| crystal | space group | system | expt. | method | result |
|---|---|---|---|---|---|
| CuInTe2 | I-42d | -1.5% equibiaxial strain in (110) | unstrained CuInTe2 (chalcopyrite, I-42d): band gap 0.95 eV (298 K) | HSE06 | calculated smallest direct gap 1.032 eV; energy relative to the unstrained cell 3.872 meV/atom; mean in-plane stress, positive in tension -1.359 GPa |
| β-V2O5 | P2_1/m | [100] axis strained uniaxially by -1.2% | unstrained V2O5 (Pmmn): smallest direct gap 2.3 eV (powder, diffuse reflectance) | HSEsol | calculated smallest direct gap 3.110 eV |
| MgZn3O4 | P-4m2 | - | MgZn3O4 (alloy, P63mc): band gap 3.83 eV (film, optical absorption) | HSE06 | calculated smallest direct gap 2.930 eV |
| In3AlAs2P2 | P3m1 | - | - | HSE12+SOC | calculated smallest direct gap 1.423 eV |
| Mg4ZnO5 | Immm | 6 GPa | - | HSE06 | calculated smallest direct gap 5.753 eV |
| CsK2TlCl4 | P2/m | +0.8% equibiaxial strain in (001) | - | OFR2 | calculated smallest direct gap 4.185 eV |
| Ti2Rh2SbAs | P-4m2 | - | - | HSE06 | calculated smallest direct gap 1.506 eV; hole mass (harmonic mean over directions) 0.543 m_e; shear modulus (Hill average) 66.16 GPa; Young's modulus (Hill average) 175.7 GPa; elastic constant C11 262.9 GPa; elastic constant C12 111.8 GPa |
| CsHBrI | Pm | - | - | HSE06 | calculated smallest direct gap 4.870 eV |
| Ca2In3GaTe8 | Pm | +1.2% equibiaxial strain in (010) | - | evGW0@r²SCAN | calculated smallest direct gap 2.069 eV |
| GaAl2P3 | Cmc21 | - | - | HSE06 | calculated smallest direct gap 2.628 eV |
| InAl2N3 | P-3m1 | [1-100] axis strained uniaxially by +3% | - | rMS-RPBEl | calculated smallest direct gap 2.637 eV |
| ZnWO4 | P2/c | -1.2% uniaxial strain along [001] | - | HSE06 | calculated smallest direct gap 4.455 eV |